PBEsol+SOC run on tetragonal Mn2CoGe [P4/mmm], (001)-plane biaxial strain: +1.5% finished: net moment = 1.32 μB/atom; vs measured: unstrained Mn2CoGe (F-43m): saturation moment per atom 0.7475 μB (polycrystal, 5 K, SQUID)
r²SCAN run on triclinic C7H10O5 [P1] finished: calculated band gap = 5.31 eV
HSE06 run on monoclinic Fe3Pd4 [C2/m] finished: calculated band gap = 0.00 eV
HLE17 run on hexagonal boron phosphide [P63/mmc], (0001)-plane biaxial strain: +0.75% finished: calculated band gap = 1.26 eV; vs measured: unstrained BP (F-43m): band gap 2.0 eV (298 K)